Calculated properties

crystal & space group & case & method & remark & result & observed \\
\hline
Ti2Ru4AgAl3 & P4mm & - & DFT-PBEsol & - & formation energy -0.6 eV per atom & - \\
trigonal WSSe & P3m1 & - & r2SCAN+rVV10 & - & calculated smallest direct gap 0.818 eV & WSSe (alloy, P63/mmc): optical gap = 1.77 eV (1 layer, micro-photoluminescence peak) \\
cubic VFeBi & F$\bar{4}$3m & - & AM05 & without LO-TO splitting & highest zone-center phonon 256 cm⁻¹ & - \\
orthorhombic ordered Zr$_{0.5}$Ti$_{0.5}$GeSe$_4$ & Immm & - & MACE-MPA-0 (machine-learned potential) & without LO-TO splitting & highest zone-center phonon 189 cm⁻¹ & - \\
tetragonal AgCu$_{11}$Al$_4$ & P$\bar{4}$m2 & - & EAM (force field) & doubtful: it relaxed to a cell whose proportions differ from the given one's by over 8% & volume 14 Å³ per atom & - \\
orthorhombic NaCd & Pmmn & - & DFT (r2SCAN) & - & density of states within about 0.2 eV of the Fermi level 0.370 states/eV per atom & - \\
cubic Ta$_4$N & Pm$\bar{3}$m & - & WC & - & density of states within about 0.2 eV of the Fermi level 0.685 states/eV per atom & - \\
high tridymite (SiO$_2$) & - & - & DFT-PBEsol & - & volume 17 Å³ per atom & volume = 15.23 Å³/atom (diffraction) \\
monoclinic BaMgF$_2$I$_2$ & Cm & - & DFT (r2SCAN) & - & mean distance from the I site to its first shell of neighbours 2.878 Å & - \\
trigonal TiS$_2$ & P$\bar{3}$m1 & (0001)-plane biaxial strain: +1.5%, cell clamped out of plane & DFT (r2SCAN) & doubtful & density of states within about 0.2 eV of the Fermi level 0.067 states/eV per atom & - \\
trigonal GeSi$_5$ & P3m1 & - & DFT-PBE & - & calculated band gap 0.3 eV & - \\
cubic Tl$_3$SbI$_6$ & Fm$\bar{3}$m & external pressure of 6 GPa & DFT-PBE & - & lattice constant a 11.56 Å; density 6.426 g/cm³; mean distance to the nearest neighbour 3.107 Å; mean distance from the I site to its 2 nearest neighbours 2.891 Å & - \\
monoclinic Sc$_5$InN$_6$ & C2/m & - & hybrid DFT (HSE06) & - & calculated band gap 1.5 eV & - \\
trigonal LiAgGa$_2$Si$_2$ & P$\bar{3}$m1 & external pressure of 6 GPa & DFT-PBE & - & density of states within about 0.2 eV of the Fermi level 0.233 states/eV per atom & - \\
monoclinic LiNbO$_3$ & P2$_1$/c & uniaxial [010] strain of +1% & DFT-PBEsol & - & energy relative to the unstrained cell 0.380 meV/atom; uniaxial stress, positive in tension 1.107 GPa & - \\
hexagonal TaVC$_2$ & P$\bar{6}$ & - & MACE-MPA-0 (machine-learned potential) & - & bulk modulus 230 GPa & - \\
WC-type NbN & - & - & DFT-PBE & - & bulk modulus 315 GPa & NbN (hexagonal epsilon-NbN, P63/mmc): bulk modulus = 360 GPa (powder, synchrotron XRD in diamond-anvil cell) \\
ZrSnO4 & P21 & - & DFT-PBE & - & density 2.684 g/cm³; mean distance to the nearest neighbour 1.953 Å; lattice constant a 6.419 Å; lattice constant b 6.049 Å; lattice constant c 8.727 Å; β of the conventional cell 90.00 ° & - \\
layered Li2MnO3 & C2/m & +1.6% uniaxial strain along [010] & PBE+U & doubtful & electron effective mass 2.79 electron masses & - \\
tetragonal Cu$_2$TlTe$_2$ & I4/mmm & (001) in-plane biaxial strain of +0.5% & PET-MAD-S 1.6 (machine-learned potential) & - & energy relative to the unstrained cell 0.178 meV/atom; mean in-plane stress, positive in tension 0.228 GPa & - \\
tetragonal ordered ZnS$_{0.6}$Te$_{0.4}$ & I$\bar{4}$m2 & - & PBEsol+D3(BJ) & - & formation energy -0.5 eV per atom & - \\
alpha-AlH$_3$ & - & (10$\bar{1}$0)-plane biaxial strain: -2.25%, cell clamped out of plane & DFT-PBEsol & without LO-TO splitting & highest zone-center phonon 1962 cm⁻¹ & - \\
AlBN2 & P-4m2 & -3.6% biaxial strain in the (001) plane, other dimensions held & HSE06@PBE & - & calculated band gap 4.6 eV & - \\
W2Mo2S3Se5 & P3m1 & - & optB88-vdW & - & formation energy -0.8 eV per atom & - \\
wurtzite CuI & - & - & DFT-PBE & - & volume 28 Å³ per atom & volume = 28.51 Å³/atom (diffraction) \\
monoclinic ScY$_2$Al$_2$N$_5$ & C2/m & - & PET-OMat-S (machine-learned potential) & - & lowest optical phonon at the zone centre (negative if imaginary) -204.5 cm⁻¹ & - \\
face-centered cubic Au & - & - & DFT-PBEsol & - & bulk modulus 176 GPa & bulk modulus = 180 GPa (fcc) \\
tetragonal GeS2 & I-42d & -1.5% biaxial strain in the (110) plane & DFT-PBEsol & - & hole mass (harmonic mean over directions) 0.569 m_e; energy relative to the unstrained cell 1.736 meV/atom; mean in-plane stress, positive in tension -0.646 GPa & - \\
LiHS & Pmc21 & - & DFT-PBE & - & volume 16 Å³ per atom & volume = 15.81 Å³/atom (diffraction) \\
monoclinic ZnAl$_6$SiN$_8$ & Pm & - & DFT-PBE & - & formation energy -1.2 eV per atom & - \\
Si3Ge2Sn & Imm2 & -1.6% uniaxial strain along [100] & DFT-PBEsol & - & longest distance from Si to its first shell of neighbours 2.551 Å; mean transverse strain 0.343 % & - \\
cubic Rb$_4$ZrSe$_4$ & P$\bar{4}$3m & (110) in-plane biaxial strain of -1% & DFT-PBE & doubtful & hole mass (harmonic mean over directions) 4.966 m_e & - \\